Calculated properties

[DFT-HSE06] Au2AgPd3In2 (#21): volume = 17.1 Å³/atom
[DFT-PBEsol] BaCu2SiS4 (#121): volume = 20.1 Å³/atom
[DFT-PBEsol] Pd5Sn (C2/m): volume = 15.3 Å³/atom
[MACE-MPA-0 (machine-learned potential)] NiCuAl2 (#187): volume = 12.9 Å³/atom
[DFT-r2SCAN] Ta2Mn2Ir3Rh (Fmmm) (remark: doubtful: it relaxed to a cell whose proportions differ from the given one's by over 8%): volume = 14.9 Å³/atom
[DFT-r2SCAN] Hf3ZrGe4Sb4 (#107), pressurized to 1 GPa: volume = 20.6 Å³/atom
[DFT-r2SCAN] MgZnCd2STe3 (Pm): volume = 30.4 Å³/atom
[LAK] ordered Mo0.5W0.5Ge2 (#65), pressurized to 9 GPa: volume = 14.7 Å³/atom
[DFT (LDA)] Ba2LuVO6 (#225): volume = 13.2 Å³/atom
[rev-vdW-DF2] VMo2 (I4/mmm): volume = 14.7 Å³/atom
[HSEsol] ZnPdAu6 (#139): volume = 16.2 Å³/atom
[PET-OMAD-S (machine-learned potential)] Ca3Hf2ZrBi6 (#12): volume = 28.8 Å³/atom
[PET-MAD-S 1.6 (machine-learned potential)] RuAl7 (#65): volume = 14.9 Å³/atom
[PET-OMat-S+D3(BJ) (machine-learned potential)] Al3InP3As (#25): volume = 22.1 Å³/atom
[DFT-r2SCAN] TiNb2WN4 (#25): volume = 10.2 Å³/atom
[TM] CoCu (Pm-3m): volume = 10.9 Å³/atom
[DFT (LDA)] BaPdZn2 (#166): volume = 22.4 Å³/atom
[DFT-PBEsol] HfRhPtAl (#119): volume = 15.5 Å³/atom
[DFT (LDA)] Zr2S2SeTe (#156), +0.5% biaxial strain parallel to (0001): volume = 23.5 Å³/atom
[DFT-HSE06] Ba4BiAsO8 (#65), -1.5% uniaxial strain parallel to [100]: volume = 16.5 Å³/atom
[DFT-PBEsol] La3In2Ga (#164), +1.5% uniaxial strain parallel to [11-20]: volume = 28.4 Å³/atom
[DFT-r2SCAN] LiNaMoO4 (I-4): volume = 16.0 Å³/atom
[DFT-PBEsol] MgS (#136), +1% biaxial strain parallel to (110): volume = 23.7 Å³/atom; vs expt.: unstrained MgS (Fm-3m): volume 17.61 Å³/atom (diffraction)
[DFT-PBEsol] Lu4Pd3PtBi4 (#215): volume = 23.6 Å³/atom
[rVV10] Sr2CuZn (#160): volume = 32.5 Å³/atom
[rVV10] Hf2S3Se (Pm): volume = 23.6 Å³/atom
[DFT-HSE06] Sr2ScTaO6 (R-3): volume = 13.1 Å³/atom
[WC] LuGa3Al2 (P-3m1): volume = 17.9 Å³/atom
[DFT-PBEsol] PbSnSSe (#160), -1% biaxial strain parallel to (0001): volume = 25.7 Å³/atom
[DFT-HSE06] CaAg2SiSe4 (#23): volume = 24.9 Å³/atom
[DFT (LDA)] Nb2VAu2 (#139): volume = 16.1 Å³/atom
[SCAN+rVV10] CsRbSn2O3 (R-3m), -0.8% biaxial strain in the (10-10) plane: volume = 24.0 Å³/atom